DFT results

## β-Ga₂O₃ (space group C2/m, #12)
Meep, on r2SCAN with the gap of HSE06 results
wire grid's extinction ratio at 193 nm: 7.5 dB
wire grid's transmittance at 193 nm: 63 %

## stannite CuZn₂GaSe₄ (space group I4̄2m, #121)
r²SCAN results
lattice thermal conductivity in its best direction at 300 K by the Boltzmann equation in r2SCAN: 9.93 W/(m K)
rise in the lattice thermal conductivity in r2SCAN at 300 K with one isotope of each element: 1.7 %

## monoclinic Sc₂Zr₃N₄ (space group C2/m, #12)
r²SCAN results
shear modulus: 131 GPa
Young's modulus: 321 GPa

## tetragonal MgZr₄N₅ (space group I4/m, #87)
anisotropic Eliashberg theory in r2SCAN results
superconducting temperature by anisotropic Eliashberg theory in r2SCAN, with any correction for spin-orbit coupling: 2.9 K

## monoclinic Ti₆C₅ (space group C2/m, #12)
r²SCAN results
phonon-limited resistivity at 300 K along the best direction: 14.23 μΩ cm

## orthorhombic LiAlSnS₄ (space group Imma, #74)
the Bethe-Salpeter equation for an X-ray absorption spectrum (on r2SCAN's bands) results
remark: at one of S's 2 sites
cross-section at the first peak of the S K edge by the Bethe-Salpeter equation: 0.19 Mb

## Sr3Ni4As4 (space group Immm)
r²SCAN results
density: 6.21 g/cm³
energy above competing phases: 42 meV/atom
cohesive energy: 4.01 eV/atom
states at Fermi level: 0.61 per eV per atom

## cubic Zr₃SnO₈(211) (space group P4̄3m, #215)
GGA-PBEsol results
surface energy: 1.3 J/m2

## tetragonal Ba₃Mo₂O₇ (space group I4/mmm, #139)
HSEsol results
calculated band gap: 1.2 eV

## Sr5Sn3 (space group P63/mcm)
r²SCAN results
remark: the magnetic order is undecided
largest atomic moment: 0.15 μB
magnetisation: 0.01 T
size of the spin polarisation at Fermi level: 6 %

## tetragonal MgInAlS₄ (space group P4₁22, #91)
HSE results
calculated least direct gap: 2.75 eV

## hexagonal RuB (space group P6̄m2, #187)
r²SCAN results
net moment: 0.0 μB/atom

## tetragonal Ni₃CuBe₂ (space group P4/mmm, #123)
r2SCAN+rVV10 results
energy of formation: -0.3 eV/atom

## monoclinic Ti₂Mo₂C₃(201) (space group C2/m, #12)
r²SCAN results
work function: 3.9 eV

## monoclinic Cu₂HgO₄ (space group C2/m, #12)
r²SCAN results
density: 6.48 g/cm³
energy above competing phases: 143 meV/atom
cohesive energy: 3.22 eV/atom

## hexagonal CaCdGe (space group P6̄2m, #189)
r²SCAN results
width of the hyperbolic range of photon energy: 0.00 eV
chroma C*: 3
lightness L*: 82
redness a*: 1
yellowness b*: 3
share of sunlight that a flat surface absorbs: 45 %

## Li2Sn2Se3 (space group C2/c)
DD-RSH-CAM with spin-orbit coupling results
calculated excess of the least direct gap over the band gap by DD-RSH-CAM: 0.62 eV

## defect chalcopyrite ZnGa2S4 (space group I-4)
a calculation of effective masses (r2SCAN on HSE06's structure, without spin-orbit coupling) results
density-of-states mass of the electrons: 0.25 mₑ
density-of-states mass of the holes: 3.53 mₑ
mean hole mass: 1.08 mₑ
electrons' least distance to the next band, among the states near their edge: 0.79 eV
electron mass in the lightest direction: 0.24 mₑ
electron mass in the heaviest direction: 0.29 mₑ

## monoclinic Mg₃Ag₆Ga (space group P2₁/m, #11)
Meep, on r2SCAN results
wire-grid extinction ratio at 193 nm: 3.6 dB
wire-grid transmittance at 193 nm: 17 %

## monoclinic Ba₂PbO₃ (space group P2₁/c, #14), wavelength: 355, thickness: 2000, diameter: 50, bias: 3, gap: HSE06, bands: semilocal, electron mobility: 6, hole mobility: 1
a photodiode's simulation (drift-diffusion from r2SCAN and HSE06, with an input set by hand) results
remark: with an input set by hand
photodiode bandwidth: 0.14 GHz
quantum efficiency at 355 nm: 76 %
bandwidth-efficiency product: 0.11 GHz
saturation current density: 71.8 A/cm²

## AuCu3-type ScIn3 (space group Pm-3m)
r²SCAN results
logarithmic mean energy of the phonons that couple in r2SCAN: 12.5 meV
London penetration depth without defects in r2SCAN: 39 nm
coherence length without defects in r2SCAN: 574 nm
spread of the superconducting gap over the Fermi surface in r2SCAN: 17 %
product of λ and the phonons' mean square energy in r2SCAN: 127 meV²

## Fe2P-type Mn2P (space group P-62m)
r²SCAN results
volume: 12 Å³/atom
experiment: volume 12.26 Å³/atom (diffraction)

## Cd2SeS (space group I-42d)
DD-r2SCANH with spin-orbit coupling results
calculated band gap: 2.1 eV

## CoNi2 (space group Immm)
r²SCAN results
largest atomic moment: 2.03 μB
magnetisation: 1.20 T
size of the spin polarisation at Fermi level: 64 %
lead of parallel spins over the best other order: 91 meV per magnetic atom

## orthorhombic K₂CuNbSe₄ (space group Fddd, #70)
HSEsol results
calculated least direct gap: 2.70 eV
calculated band gap with spin-orbit coupling: 2.50 eV
density: 4.01 g/cm³
energy above competing phases: -6 meV/atom

## CdAlSbSe (space group R3m)
r2SCAN+rVV10 results
shear modulus: 23 GPa
Young's modulus: 61 GPa

## monoclinic La₂O₂(O₂) (space group C2/m, #12)
HSE results
calculated band gap: 5.2 eV

## rhombohedral ordered Hg₀.₅Zn₀.₅Se₀.₅S₀.₅ (space group R3m, #160)
Boltzmann equation in r2SCAN results
share of the lattice thermal conductivity that is tunnelling between modes at 300 K by the Boltzmann equation in r2SCAN: 3.91 %
ratio of the best direction's lattice thermal conductivity to the worst's at 300 K by the Boltzmann equation in r2SCAN: 2.00
lattice thermal conductivity in its worst direction at 300 K by the Boltzmann equation in r2SCAN: 1.21 W/(m K)
mean width of the phonons, as a share of their frequency, at 300 K by the Boltzmann equation in r2SCAN: 4.81 %
mean lattice thermal conductivity at 300 K by the Boltzmann equation in r2SCAN: 2.02 W/(m K)

## orthorhombic Ru₃Al₂B₂ (space group Cmmm, #65)
linear response in r2SCAN results
electron-phonon coupling λ: 0.98

## orthorhombic Nb₃Pd (space group Cmmm, #65), start: r²SCAN
G0W0@r2SCAN results
lifetime of electrons at 2 eV by G0W0: 8.3 fs
inelastic mean free path of electrons at 2 eV by G0W0: 4.6 nm
lifetime of holes at 2 eV by G0W0: 4.5 fs
inelastic mean free path of holes at 2 eV by G0W0: 1.3 nm
inelastic mean free path of electrons at 5 eV by G0W0: 1.0 nm

## triclinic MgSiO₃ (space group P1̄, #2)
HSE06, without spin-orbit coupling results
calculated band gap in the photodiode: 6.30 eV

## orthorhombic Sr₃Cu₂Si₃ (space group Amm2, #38)
r²SCAN results
remark: the magnetic order is undecided
largest atomic moment: 0.02 μB
magnetisation: 0.03 T
size of the spin polarisation at Fermi level: 32 %